Computed values

- copper indium ditelluride (CuInTe₂) [Pmn2₁], (100) facet, slab thickness = 11.0 Å: DFT-HSE06 calculated electronic band gap 1.27 eV; vs experimental value: bulk CuInTe2 (I-42d): band gap 1.06 eV
- BiIn₂Pd₄Zr₄Sb [I-4]: LAK (remark: doubtful: it includes the strain energy of another functional's geometry) energy relative to the composition-weighted average of Zr₂Pd₂InSb and Zr₂Pd₂InBi in their I-42d forms 0.504 meV/atom
- reidite (zirconium(IV) silicate), palladium on the zirconium site, 1/4 substitution: TM calculated widest DOS gap near the Fermi level EF 2.401 eV, calculated electronic gap between occupied and empty levels 1.285 eV; vs experimental value: undoped ZrSiO4 (amorphous): band gap 6.0 eV
- ThAsS [P4/nmm], (100) facet, slab thickness = 9.9 Å: TM electron work function 4.03 eV
- Cr₂CoSe₄ [C2/m], (001) facet, slab thickness = 10.9 Å: PET-OMat-S (machine-learned potential) (remark: doubtful: the cells may differ in a second way, such as a distortion that only some of them made, so their differences needn't come from the stated change) surface energy 1.04 J/m2
- Al₂AgSrSi [Imm2], (010) facet, slab thickness = 6.6 Å: vdW-DF-C09 mean density of states in a window of roughly ±0.2 eV centred on EF 0.406 states/eV per atom
- Pt₂Cr [Fmmm], neutral platinum monovacancy, simulation box of 36 atoms: DFT-PBEsol (remark: doubtful: it relaxed to a cell whose proportions differ from the given one's by over 8%) mean density of states in a window of roughly ±0.4 eV centred on EF 0.768 states/eV per atom, spin polarization near the Fermi level -0.09 %, total magnetization of the cell 0.256 μB, maximum spin magnetic moment on a single atom 2.193 μB
- SnGe3PbC5 [R3m]: r²SCAN+rVV10 calculated electronic band gap 0.00 eV
- Cs2KI3 [P-3m1]: DFT-PBEsol compression modulus 11 GPa
- GaNi₂ZrHfSb [Fdd2]: DFT-PBEsol orientationally averaged effective hole mass (harmonic average) 0.748 m₀, energy relative to the composition-weighted average of Zr₂Ni₂GaSb and Hf₂Ni₂GaSb in their I-42d forms 0.293 meV/atom
- Pt3Cu [Cmmm], neutral Cu vacancy, 32-atom cell, Pt-rich: PET-MAD-S 1.6 (machine-learned potential) formation energy E_f 0.44 eV
- K4NaLiB2P4 [Cm]: MACE-MPA-0 (machine-learned potential) atomic volume 25.5 Å3/atom
- BaCdOSe [P63mc], Cu substituting for Cd, 1 in 8: DFT-r2SCAN unit-cell edge length a 4.284 angstrom, unit-cell parameter c 12.61 angstrom, average distance from the dopant site to its nearest neighbor 1.865 angstrom, volumetric strain based on volume per atom -1.554 %
- BiMoF₆ [R-3]: DFT-PBEsol frequency of the lowest Γ-point optical mode (negative values denote imaginary frequencies) 83.33 cm^-1
- Rh₆CaAs₄ [P-6m2], neutral arsenic monovacancy (6-fold site), simulation box of 33 atoms: DFT-r2SCAN mean density of states in a window of roughly ±0.4 eV centred on EF 0.457 states/eV per atom
- Ni₃W [Pm-3n], platinum on the nickel site, x_Pt = 4.17%: DFT-r2SCAN mean density of states in a window of roughly ±0.4 eV centred on EF 0.387 states/eV per atom